First-principles data

At the B3LYP level, chalcopyrite CuGaSe2 (I-42d) shows a theoretical direct band gap of 1.365 eV. Experiment gives it a band gap of 1.65 eV (chalcopyrite).
At the HSE06@PBE level, InAl2P3 (P3m1) (at 8 GPa) shows a theoretical direct band gap of 3.003 eV.
At the DFT-PBE level, In2GaAl2P5 (Cm) shows a theoretical direct band gap of 1.457 eV.
At the HSE06@PBE level, Li4CaSe2I2 (P4/mmm) (keeping the Li4SrSe2I2 lattice) shows a theoretical direct band gap of 3.705 eV.
According to DFT-PBEsol, a two-dimensional (2D) nanosheet of zinc thioaluminate (ZnAl2S4) has a theoretical direct band gap of 1.664 eV.
According to DFT-PBE, PbHgSeTe (P3m1) has a theoretical direct band gap of 0.450 eV.
According to HSE06+D3(BJ), α-beryllium sulphate (-1% strain applied along the [110] axis) has a theoretical direct band gap of 9.240 eV.
At the rev-vdW-DF2 level, cubic potassium fluorosilicate shows a theoretical direct band gap of 7.519 eV. Experimentally, K2SiF6 (Fm-3m) has an optical gap of 9.6 eV (powder, 7.3 K, exciton peak in synchrotron VUV luminescence excitation spectrum).